Computed values

LDA predicts that gallium aluminum phosphide (GaAl₂P₃) [#36] has a calculated minimum direct energy gap of 1.702 eV.
AM05 predicts that scandium aluminum nitride (Sc₅AlN₆) [#10] (remark: doubtful: the gap is so narrow that the bands may be crossed or inverted) has a calculated minimum direct energy gap of 0.049 eV.
HSE06 predicts that BiGaTeO6 [P312] has a calculated minimum direct energy gap of 3.726 eV. Experiment gives BiGaTeO6 (P312) a band gap of 3.49 eV (298 K, UV-vis diffuse reflectance).
r²SCAN0 predicts that chalcopyrite MgSiN2 [I-42d] (at 5 GPa) has a calculated minimum direct energy gap of 6.062 eV. Measurements on MgSiN2 (Pna21) find a smallest direct gap of 6.35 eV (film, optical transmittance).
HSE06 predicts that NaBrF₂ [#194] (uniaxial strain ε = -1.5% along [0001]) has a calculated minimum direct energy gap of 3.277 eV.
evGW0@PBEsol gives InSe (indium monoselenide) [#58] a calculated minimum direct energy gap of 2.069 eV. Experiment gives InSe (hexagonal layered) a smallest direct gap of 1.4 eV.
PBEsol predicts that strontium nickel fluoride (SrNiF₆) [#148] has a calculated minimum direct energy gap of 1.585 eV.
evGW0@PBEsol predicts that LaHBr2 [P63/mmc] has a calculated minimum direct energy gap of 6.812 eV.
r²SCAN+D3(BJ) gives Hf₂SnS₄Se₂ [#8] a calculated minimum direct energy gap of 1.066 eV.
GW (G0W0@r²SCAN) gives calcium magnesium telluride (Ca₂MgTe₃) [#164] a calculated minimum direct energy gap of 3.990 eV.
r²SCAN+SOC predicts that SrSc₂O₄ (strontium scandate) [#40] ((010) in-plane biaxial strain of +1%) has a calculated minimum direct energy gap of 4.146 eV.
HSE06 gives GaAl5SbAs5 [P3m1] (-4.5% biaxial strain in the (0001) plane, other dimensions held) a calculated minimum direct energy gap of 1.204 eV, a strain energy per atom of 58.73 meV per atom and an avg. in-plane stress (+ = tension) of -9.582 GPa.
HSE06 gives copper mercury tin telluride (Cu₂HgSnTe₄) [#121] ([110], [001] shear strain component = +1.5%) a calculated minimum direct energy gap of 0.355 eV.
r2SCAN gives zinc vanadium nitride (Zn₂VN₃) [#36] (in the unit cell of Zn₂TaN₃) a calculated minimum direct energy gap of 1.649 eV. As measured, Zn2VN3 (alloy, P63mc) has a band gap of 2.15 eV (film, optical transmittance edge).
WC gives potassium lithium zirconium telluride (K₂Li₂ZrTe₄) [#21] a calculated minimum direct energy gap of 1.452 eV.
HSE06 predicts that ordered Sc₀.₂₅Al₀.₇₅N [#160] ((0001) in-plane biaxial strain of +0.75%) has a calculated minimum direct energy gap of 4.467 eV.